1. rhombohedral Ge3SiO8 (R-3), ε_biax = -1.2% in the (0001) plane: rigid-ion Morse (force field) mean atomic volume 8.6 A^3/atom
2. TlTi5Se8 (C2/m): PET-MAD-S 1.6 (machine-learned potential) mean atomic volume 21.7 A^3/atom [measured: volume 21.22 Å³/atom (diffraction)]
3. cuprite (Cu2O), ε_biax = +2.4% in the (111) plane: PET-OMAD-S (machine-learned potential) mean atomic volume 12.6 A^3/atom [measured: unstrained Cu2O (Pn-3m): volume 12.96 Å³/atom (diffraction)]
4. GaAuSb (P4/nmm): LDA mean atomic volume 22.7 A^3/atom
5. Ti4Ni3P8 (P-4m2): PET-OMat-S (machine-learned potential) mean atomic volume 13.6 A^3/atom
6. tetragonal SiCO4 (P4/nbm): GGA-PBE mean atomic volume 7.0 A^3/atom
7. half-Heusler BiNiY (F-43m), ε_biax = +3% in the (001) plane: revPBE mean atomic volume 24.0 A^3/atom
8. orthorhombic MoWO6 (Pmm2), -1.5% [100] uniaxial strain: PET-OMat-S (machine-learned potential) mean atomic volume 14.2 A^3/atom
9. hexagonal SnGaNi6 (P-6m2), ε_biax = +1.2% in the (0001) plane: SevenNet-l3i5 (machine-learned potential) mean atomic volume 12.4 A^3/atom
10. hexagonal ZnSnO2 (P-6m2): GGA-PBE mean atomic volume 15.8 A^3/atom
11. trigonal MoWS2Se2 (P3m1): PBE+D3(BJ) mean atomic volume 18.5 A^3/atom
12. Al2SeS (P-6m2), at 4 GPa: PBE+D3(BJ) mean atomic volume 20.9 A^3/atom
13. orthorhombic Sn2AsBr (Amm2), at 2 GPa: rVV10 mean atomic volume 27.5 A^3/atom
14. MgZnSn2O6 (R3), -1.5% biaxial strain in the (0001) plane: rigid-ion Morse (force field) mean atomic volume 11.1 A^3/atom
15. orthorhombic Mg2LiNaF6 (Amm2): r²SCAN mean atomic volume 10.2 A^3/atom
16. monoclinic TiSiO4 (P2), -1.2% [010] uniaxial strain: GGA-PBEsol mean atomic volume 16.3 A^3/atom
17. tetragonal Ti2CN (P4/mmm), +1.6% [100] uniaxial strain: GFN1-xTB (tight binding) mean atomic volume 9.6 A^3/atom
18. MgScS2I (I-4m2): LDA mean atomic volume 25.5 A^3/atom
19. trigonal In3Pd2 (P-3m1): GGA-PBE mean atomic volume 21.1 A^3/atom
20. hexagonal Ga2SeS (P-6m2), P-6m2-ordered, unlike-pair fraction 0%: PET-OMAD-S+D3(BJ) (machine-learned potential) mean atomic volume 21.5 A^3/atom
21. rhombohedral Ti3Zr2Hf2N7 (R3m): PET-OMAD-S (machine-learned potential) mean atomic volume 10.6 A^3/atom
22. ZrSiO4 (P-4m2): SevenNet-0 (machine-learned potential) mean atomic volume 10.5 A^3/atom [measured: ZrSiO4 (I41/amd): volume 10.86 Å³/atom (diffraction)]
23. monoclinic Al2In4N4AsP (Cm), +3% [010] uniaxial strain: PET-MAD-S 1.6+D3(BJ) (machine-learned potential) mean atomic volume 17.2 A^3/atom
24. β-Mg3As2 (P-3m1): vdW-DF-C09 mean atomic volume 21.4 A^3/atom [measured: Mg3As2 (Pn-3m): volume 22.70 Å³/atom (diffraction)]
25. Ru4SnSi3 (R3): GGA-PBEsol mean atomic volume 14.0 A^3/atom
26. hexagonal AlWTi (P-6m2), at 7.5 GPa: EAM (force field) mean atomic volume 16.9 A^3/atom
27. orthorhombic Hf2Si2Ge3C (Fmm2): PET-OMat-S (machine-learned potential) mean atomic volume 18.9 A^3/atom
28. rhombohedral Al3InZn2O8 (R-3m): GGA-PBEsol mean atomic volume 10.3 A^3/atom
29. tetragonal Al2AsSb (P-4m2): PBEsol+D3(BJ)+SOC mean atomic volume 25.1 A^3/atom
30. tetragonal PbSiGe2 (P-4m2), ε_biax = -0.5% in the (001) plane: rev-vdW-DF2 mean atomic volume 26.8 A^3/atom
31. trigonal MoW3B8 (P3m1), +1.6% [0001] uniaxial strain: GGA-PBE mean atomic volume 9.3 A^3/atom
32. monoclinic In6S7 (P21/m): GGA-PBEsol mean atomic volume 22.6 A^3/atom [measured: volume 22.86 Å³/atom (diffraction)]